* UCdO4 (R-3m), +4.5% biaxial strain in the (0001) plane: DFT-r2SCAN atomic volume 13 A^3/atom; vs measured: unstrained UCdO4 (Cmmm): volume 14.09 Å³/atom (diffraction)
* tetragonal AgK5O2Se (P4/mmm, tetragonal), [001] axis strained uniaxially by -1%: DFT-PBEsol atomic volume 28 A^3/atom
* Ti4MoSi3 (Cmmm), at 8 GPa: DFT-PBEsol atomic volume 14 A^3/atom
* BeCu2SnSe4 (Fmm2): PET-OMat-S (machine-learned potential) atomic volume 22 A^3/atom
* CsRbV2N4 (F-43m), -2.4% biaxial strain in the (001) plane: MS-PBEl atomic volume 18 A^3/atom
* trigonal Nb2Ti3V4 (P-3m1, trigonal), -1% (0001) biaxial strain: DFT-PBEsol atomic volume 15 A^3/atom
* orthorhombic Ga3Ti5 (Cmmm, orthorhombic): DFT-PBEsol atomic volume 15 A^3/atom; vs measured: Ga3Ti5 (P63/mcm): volume 16.55 Å³/atom (diffraction)
* trigonal Ag4AsBi2PSr4 (P3m1, trigonal): PET-MAD-S 1.6 (machine-learned potential) atomic volume 27 A^3/atom
* tetragonal Al4Cu3Ru (P4/mmm, tetragonal): DFT-HSE06 atomic volume 13 A^3/atom
* hexagonal Co6MoNb (P-6m2, hexagonal): MACE-MPA-0 (machine-learned potential) atomic volume 12 A^3/atom
* monoclinic Ir8Ni3 (C2/m, monoclinic): DFT-r2SCAN atomic volume 13 A^3/atom
* Mo2Si (P-31m), -0.75% biaxial strain in the (0001) plane: DFT-r2SCAN atomic volume 18 A^3/atom
* hexagonal Bi2O9Si3 (P6_3/m, hexagonal), under 8 GPa pressure: DFT-r2SCAN atomic volume 13 A^3/atom
* TaTiSi3C5 (Cm): SevenNet-l3i5 (machine-learned potential) atomic volume 12 A^3/atom
* C4H6N2S2Sn (Pmmn), at 4 GPa: r2SCAN+rVV10+SOC atomic volume 11 A^3/atom; vs measured: C4H6N2S2Sn (Pmmn) at ambient pressure: volume 13.92 Å³/atom (174 K, diffraction)
* Cs4TlSb3 (Pmm2): DFT-PBEsol atomic volume 47 A^3/atom
* triclinic C9H11NO3 (P1, triclinic), under 1 GPa pressure: rVV10 atomic volume 8 A^3/atom; vs measured: C9H11NO3 (P1) at ambient pressure: volume 9.32 Å³/atom (173 K, diffraction)
* orthorhombic Cs3O4Ta (Imm2, orthorhombic): LAK atomic volume 26 A^3/atom
* AlNTi2 MAX phase, [0001] axis strained uniaxially by +0.8%: DFT-r2SCAN atomic volume 13 A^3/atom
* orthorhombic BeSe2 (Pnnm, orthorhombic), under 4 GPa pressure: SCAN atomic volume 17 A^3/atom
* triclinic Te4Ti2V (P-1, triclinic), +0.8% (001) biaxial strain: DFT-PBEsol atomic volume 23 A^3/atom
* rhombohedral Co4MnTe6 (R-3, rhombohedral), -2% (0001) biaxial strain: DFT-PBEsol (remark: not the ground state) atomic volume 18 A^3/atom
* C2H6N4Se2 (P21/c), at 1.5 GPa: HSE06+D3 atomic volume 11 A^3/atom
* orthorhombic PbSeSnTe (Pmm2, orthorhombic), [100] axis strained uniaxially by -1%: DFT-HSE06 atomic volume 31 A^3/atom
* ε-dititanium nitride: DFT-PBEsol atomic volume 12 A^3/atom; vs measured: volume 12.37 Å³/atom (diffraction)
* La2S2HF (P-6m2): DFT-r2SCAN atomic volume 19 A^3/atom
* C4H10O (P1): DFT (LDA) atomic volume 7 A^3/atom; vs measured: volume 7.99 Å³/atom (110 K, diffraction)
* gupeiite (triiron silicide), [001] axis strained uniaxially by -1.2%: DFT-HSE06 (remark: doubtful) atomic volume 12 A^3/atom; vs measured: unstrained Fe3Si (Fm-3m): volume 11.24 Å³/atom (diffraction)
* orthorhombic Si6TaV2 (C222, orthorhombic): MACE-MPA-0 (machine-learned potential) atomic volume 13 A^3/atom
* YAB (Al3B4O12Y), under 8 GPa pressure: PET-OMat-S (machine-learned potential) atomic volume 9 A^3/atom; vs measured: Al3B4O12Y (R32) at ambient pressure: volume 9.02 Å³/atom (diffraction)
* tetragonal Ba2O6SnTa (P4/mmm, tetragonal): SevenNet-l3i5 (machine-learned potential) atomic volume 15 A^3/atom
* cubic Ag3Pt (Pm-3m, cubic): DFT (LDA) atomic volume 16 A^3/atom